DFT results

Q: What does DFT (PBEsol) give for tetragonal ScSbO$_{4}$ (No. 115)?
A: The formation energy is -2.2 eV per atom.

Task: estimate the DFT (PBE) result for SrPbTi2O6 (Pmm2) (on the lattice of SrPbZr2O6) (remark: doubtful).
Answer: mean electron effective mass 1.01 electron masses

Q: What does PBE+D3(BJ) give for trigonal Zn$_{2}$Sb$_{2}$Te$_{5}$ (No. 164)?
A: The formation energy is -0.2 eV per atom.

Task: estimate the DFT (PBE) result for hexagonal SiO$_{2}$ (No. 180) (-3% biaxial strain parallel to (10$\bar{1}$0)) (remark: doubtful).
Answer: hole mass (harmonic mean over directions) 2.566 m_e

Task: estimate the DFT-LDA result for orthorhombic Rb$_{2}$AgSb (No. 63) (+1.6% biaxial (100) strain at constant perpendicular cell length).
Answer: hole mass (harmonic mean over directions) 1.733 m_e

Task: estimate the DFT-LDA result for orthorhombic GaN (No. 42).
Answer: volume 12 Å³ per atom
In the lab, GaN (P63mc) shows a volume of 11.52 Å³/atom (diffraction).

Task: estimate the MACE-MPA-0 (machine-learned potential) result for HfMo (Cmmm).
Answer: volume 18 Å³ per atom

Q: What does r2SCAN meta-GGA give for monoclinic NaAu$_{7}$O$_{4}$ (No. 12)?
A: The volume is 18 Å³ per atom.

Task: estimate the HSE06@PBE result for Cd8SSe7 (Pm) (+4.5% shear strain between [100] and [001]).
Answer: computed band gap 1.4 eV

Task: estimate the DFT (PBEsol) result for rhombohedral BiAlO3 (R3c).
Answer: volume 11 Å³ per atom

Task: estimate the mBJ result for monoclinic GeSiS$_{2}$Se$_{2}$ (No. 5) (uniaxial [001] strain of +1%, laterally clamped) (remark: doubtful).
Answer: hole mass (harmonic mean over directions) 1.325 m_e

Task: estimate the HSE06@PBE result for triclinic RbAgIn$_{2}$Br$_{8}$ (No. 2) (at a pressure of 1 GPa).
Answer: computed band gap 2.0 eV